First-principles data

Compound, Space group, System, Theory, Remark, Result, measured
PdPt2NiSiGe, P3m1, "m/n superlattice, m = 1, n = 1", MACE-MPA-0 (machine-learned potential), -, elastic modulus C44 56.48 GPa; highest Γ-point phonon frequency of the simulation cell 305.8 cm-1; νH 0.367; polycrystalline longitudinal elastic wave velocity vl 4.160 km s⁻¹; shear sound speed (polycrystalline) 1.909 km s⁻¹; Debye temperature (elastic) 260.7 K, -
Hf2Ru2SiGe, P-6m2, "m/n superlattice, m = 1, n = 1", PBEsol, -, mean atomic volume 16.0 Å^3/atom, -
FePtNiCu, I-4m2, -, r2SCAN, -, formation enthalpy -0.21 eV atom⁻¹, -
ZrSeS, R-3m, "m/n superlattice, m = 2, n = 2", rev-vdW-DF2, -, hole eff. mass (directional harmonic avg.) 0.310 mₑ, -
Nb6TeS, P-3, "m/n superlattice, m = 3, n = 3", PBEsol, -, formation enthalpy -0.24 eV atom⁻¹, -
VAg2, C2/m, -, r2SCAN, -, formation enthalpy 0.37 eV atom⁻¹, -
Ca4Pt4ZnCd, Pmmm, "m/n superlattice, m = 1, n = 1", r2SCAN, -, Cd–neighbour distance averaged over the 4 closest atoms 2.689 Å, -
Y2PdAl, Amm2, -, HSE06, doubtful: it includes the strain energy of another functional's geometry, formation enthalpy -0.75 eV atom⁻¹, -
Ga2AlBP3Sb, P3m1, "m/n superlattice, m = 2, n = 2", HSE06, -, computed bandgap 0.00 eV, -
LaYOs4, F-43m, "m/n superlattice, m = 1, n = 1", r2SCAN, -, formation enthalpy -0.13 eV atom⁻¹, -
Au3GaTe2Se2, Cm, "m/n superlattice, m = 2, n = 2", r2SCAN, -, D(E) averaged from about 0.4 eV below to about 0.4 eV above EF 0.496 states/eV per atom, -
LaZrCo2SiGe, P2/c, "m/n superlattice, m = 2, n = 2", PBEsol, -, D(E) averaged from about 0.4 eV below to about 0.4 eV above EF 0.765 states/eV per atom, -
CsRhS2, R-3m, -, PET-OMat-S (machine-learned potential), -, Voigt–Reuss–Hill shear modulus 31.56 GPa; modulus of elasticity (Hill average) 80.53 GPa; elastic modulus C11 122.8 GPa; elastic modulus C12 36.72 GPa; elastic modulus C13 35.35 GPa; elastic modulus C33 85.81 GPa, -
Ti2Cd, I4/mmm, -, HSE06, -, mean atomic volume 18.2 Å^3/atom, volume 18.36 Å³/atom (diffraction)
BaSrZr2As4, P-6m2, "m/n superlattice, m = 1, n = 1", SevenNet-0 (machine-learned potential), -, bulk modulus B 57 GPa, -
HfZrCS, P-6m2, -, HSE06, -, formation enthalpy -1.52 eV atom⁻¹, -
Ca2MgBeSb2H2, P3m1, 1 + 1 superlattice, BLYP, -, computed bandgap 1.16 eV, -
Ba2Co3Rh3Pb4, P6/mmm, "m/n superlattice, m = 1, n = 1", HSE06, -, computed bandgap 0.00 eV, -
Co4Si, I4/m, -, PBEsol+DMFT, -, maximum long-time d-shell magnetic moment in the paramagnetic phase 0.377 Bohr magnetons; max. instantaneous d moment 1.467 Bohr magnetons; mass enhancement factor 1.667, -
HfZrN2, P6_3/mmc, -, PET-OMat-S (machine-learned potential), -, formation enthalpy -1.83 eV atom⁻¹, -
GdAl2, P6/mmm, -, r²SCAN+SOC, -, D(E) averaged from about 0.4 eV below to about 0.4 eV above EF 0.410 states/eV per atom; highest spin magnetic moment among all atomic sites 6.869 Bohr magnetons; largest magnitude of the atomic orbital moment μL 0.019 Bohr magnetons, -
AgAu, Pbcm, "m/n superlattice, m = 2, n = 2", r2SCAN, -, Au–neighbour distance averaged over the 12 closest atoms 2.913 Å, -
GdAlGa, P6/mmm, 1 + 1 superlattice, r²SCAN+SOC, -, magnetic moment per atom 2.41 μ_B/atom, -
SrCaGe2N2, P4mm, 1 + 1 superlattice, r2SCAN, -, mean atomic volume 17.3 Å^3/atom, -
HfZrZnN, C2/m, "m/n superlattice, m = 2, n = 2", PBEsol, -, formation enthalpy -1.12 eV atom⁻¹, -
Gd3InO, Pm-3m, -, PBEsol, -, D_calc 9.184 g cm⁻³; nearest-neighbor distance averaged over all atoms 2.586 Å; unit-cell edge length a 4.776 Å; In–neighbour distance averaged over the 12 closest atoms 3.377 Å, -
YBiIn2O6, P-6m2, "m/n superlattice, m = 2, n = 2", PBEsol, -, mean atomic volume 14.6 Å^3/atom, -
CrHfN2, I41/amd, -, LDA, -, D(E) averaged from about 0.4 eV below to about 0.4 eV above EF 0.375 states/eV per atom; DOS spin polarization near EF 1.08 %; highest spin magnetic moment among all atomic sites 2.120 Bohr magnetons; MAE (positive for easy axis) -0.022 meV per atom; magnetocrystalline anisotropy energy density (positive for an easy axis) -0.356 MJ/m³; orbital part of the moment on the most strongly magnetic element -0.015 Bohr magnetons, -
Ti2WAl2Ga, C2/m, -, HSE06, -, D(E) averaged from about 0.4 eV below to about 0.4 eV above EF 0.466 states/eV per atom, -
TaNbCo6, P4/mmm, 1 + 1 superlattice, PBEsol, -, D(E) averaged from about 0.4 eV below to about 0.4 eV above EF 1.079 states/eV per atom, -
LaDyCo4B2C2, Amm2, "m/n superlattice, m = 1, n = 1", r2SCAN, not the ground state, magnetic moment per atom 0.48 μ_B/atom, -
zinc blende gallium bismuthide, -, -, r2SCAN, -, D(E) averaged from about 0.4 eV below to about 0.4 eV above EF 0.090 states/eV per atom, -